CoSe (#129), 2D slab, 3L
functional: PBE+D3(BJ)
electron work function: 4.25 eV

WHfMo2S5Se3 (#6)
functional: PBE+D3(BJ)
mean nearest-neighbour (NN) distance of molybdenum for a coordination number of 6: 2.478 Å
mean nearest-neighbour (NN) distance of hafnium for a coordination number of 6: 2.528 Å

cubic AlSb
functional: HSE06@PBE
calculated max. energy gap near EF: 1.789 eV
calculated E_LUMO − E_HOMO: 1.789 eV
measured: band gap = 1.68 eV (27 K)

Sc3Cd (0001) (#194), 15.6 Å thick film
functional: DFT-PBE
calculated band gap: 0.00 eV

Co3Pd (Pmm2), Ni substituting for Pd, 1 in 8
functional: DFT (r2SCAN)
remark: doubtful: it includes the strain energy of another functional's geometry
substitution energy: -0.25 eV

Pd4Se (001) (#114), 11.3 Å thick film
functional: DFT (r2SCAN)
mean density of states in a window of roughly ±0.2 eV centred on EF: 0.582 states/eV per atom

ordered Al0.375In0.375Ga0.25P0.75As0.25 (#1)
functional: GFN1-xTB (tight binding)
atomic volume: 23.3 A^3/atom

face-centered cubic Tc, Mn substitutional, 1 of 27 replaced
functional: PET-OMat-S (machine-learned potential)
substitution energy: 0.16 eV

ordered MoS1.5Se0.25Te0.25 (#6), Br at the S position (site 5 of 6), 1 of 12 replaced
functional: PBE+D3(BJ)
cell parameter a: 5.567 Å
lattice parameter b: 3.218 Å
cell length c: 12.46 Å
doped-site bond distance d_avg, averaged over the 3 nearest neighbours: 2.644 Å
relative change in volume per atom: 1.358 %

Hf6Se10TeS, 2D slab
functional: DFT (r2SCAN)
CBM depth below vacuum: 4.97 eV

In4AlP3As2 (Cm), neutral P vacancy (next to 1 Al and 3 In), 30-atom cell
functional: DFT-PBEsol
mean radial displacement of the defect's first coordination shell (positive outward): -0.271 Å
greatest distance moved by any host atom: 0.353 Å

ordered In0.5Ga0.5AlO3 (#146), neutral Ga vacancy defect, vs. pure elements, 40 atoms/cell
functional: MACE-MPA-0+D3(BJ) (machine-learned potential)
E_f: 8.81 eV